Calculated properties

Q: What does PBEsol give for Al4FeTi3 [P4/mmm, no. 123]?
A: The V/N is 14.7 A^3/atom.

Task: estimate the r2SCAN result for Ba6SSe3Te2 [C2/m, no. 12].
Answer: V/N 38.5 A^3/atom

Q: What does MS2 give for Cs3SF [Pm-3m, no. 221]?
A: The V/N is 36.0 A^3/atom.

Q: What does r2SCAN give for HfIn2MgO6 [R-3, no. 148] (-1.5% uniaxial strain parallel to [1-100])?
A: The V/N is 12.3 A^3/atom.

Q: What does BEEF-vdW give for Zn2HgPbTe4 [P3m1, no. 156]?
A: The V/N is 36.5 A^3/atom.

Task: estimate the PET-OMat-S (machine-learned potential) result for Ti6ZrC2N5 [Cm, no. 8] (-1% uniaxial strain parallel to [010]).
Answer: V/N 10.2 A^3/atom

Task: estimate the PBEsol result for TiPbAs2O8 [C2/m, no. 12] ((010) plane strained biaxially by +3%).
Answer: V/N 14.6 A^3/atom

Task: estimate the r2SCAN result for PdTi4 [I4/mmm, no. 139].
Answer: V/N 16.5 A^3/atom

Q: What does PET-OMat-S (machine-learned potential) give for RuMo15 [Pm-3m, no. 221]?
A: The V/N is 15.7 A^3/atom.

Q: What does PET-OMat-S (machine-learned potential) give for AlAuSc [P-62c, no. 190] ((10-10) plane strained biaxially by -1.6%)?
A: The V/N is 18.4 A^3/atom.

Task: estimate the r2SCAN+D3(BJ) result for InCa2 [Cmcm, no. 63] (remark: doubtful: the cell's symmetry or starting geometry may have kept it from a lower structure).
Answer: V/N 32.2 A^3/atom
As measured, InCa2 (Pnma) has a volume of 32.53 Å³/atom (diffraction).

Task: estimate the PET-OMAD-S (machine-learned potential) result for BiSbSeTe2 [C2, no. 5] (3 GPa).
Answer: V/N 27.4 A^3/atom

Task: estimate the r2SCAN result for Mo7Nb [P4/mmm, no. 123].
Answer: V/N 15.9 A^3/atom

Task: estimate the LDA result for Co2TaMg [Fm-3m, no. 225] (remark: doubtful).
Answer: V/N 12.7 A^3/atom

Task: estimate the r2SCAN+D3(BJ) result for TaSeS [R3m, no. 160] (ordering with R3m symmetry, 30% of pairs unlike).
Answer: V/N 20.7 A^3/atom

Q: What does WC give for Zr3MgN4 [I4/mmm, no. 139]?
A: The V/N is 11.6 A^3/atom.

Q: What does PBEsol give for Au2Cs3I [C2/c, no. 15]?
A: The V/N is 49.1 A^3/atom.

Task: estimate the PBEsol result for PdRuY [Imma, no. 74].
Answer: V/N 17.6 A^3/atom

Q: What does PBEsol give for IrRu [P-3m1, no. 164] ((0001) plane strained biaxially by -3%)?
A: The V/N is 13.2 A^3/atom.

Task: estimate the r2SCAN result for VTiB2 [Pmc2_1, no. 26] (5 GPa).
Answer: V/N 9.6 A^3/atom

Task: estimate the HSE06 result for Ir6Ru2Cr [C2/m, no. 12].
Answer: V/N 13.5 A^3/atom

Q: What does PBEsol give for HgCu2GeSe2Te2 [Amm2, no. 38] (+2.4% uniaxial strain parallel to [100])?
A: The V/N is 25.6 A^3/atom.

Task: estimate the LDA result for BiAu3Na2RbSb [R3m, no. 160].
Answer: V/N 25.1 A^3/atom

Q: What does SCAN give for Al2YLaO6 [R32, no. 155]?
A: The V/N is 10.5 A^3/atom.

Q: What does rMS-RPBEl give for NbCrN [P4/nmm] (-0.5% uniaxial strain along [110])?
A: The V/N is 11.1 A^3/atom.
In the lab, unstrained NbCrN (P4/nmm) shows a volume of 11.36 Å³/atom (diffraction).

Q: What does PBE+U give for Cr2BaAs2O8 [P1, no. 1]?
A: The V/N is 16.6 A^3/atom.

Task: estimate the HSE06 result for MnCuO2 [P-1, no. 2] (-2% uniaxial strain parallel to [100]).
Answer: V/N 11.5 A^3/atom
Experimentally, unstrained MnCuO2 (C2/m) has a volume of 11.38 Å³/atom (diffraction).

Task: estimate the PBEsol result for In3AlP2Sb2 [C2].
Answer: V/N 28.4 A^3/atom

Task: estimate the EAM (force field) result for L12 Co3Ti [Pm-3m, no. 221] (+1.5% uniaxial strain parallel to [111]).
Answer: V/N 12.7 A^3/atom
As measured, unstrained Co3Ti (Pm-3m) has a volume of 11.80 Å³/atom (diffraction).

Task: estimate the r2SCAN+rVV10 result for MoO3 [Cmcm, no. 63] (+1% uniaxial strain parallel to [100]).
Answer: V/N 12.3 A^3/atom
Measurements on unstrained MoO3 (Pnma) find a volume of 12.69 Å³/atom (diffraction).

Q: What does MACE-MPA-0 (machine-learned potential) give for GaMnV2 [Ama2, no. 40]?
A: The V/N is 13.1 A^3/atom.

Task: estimate the r2SCAN result for NiCoZr [Cmcm, no. 63].
Answer: V/N 14.0 A^3/atom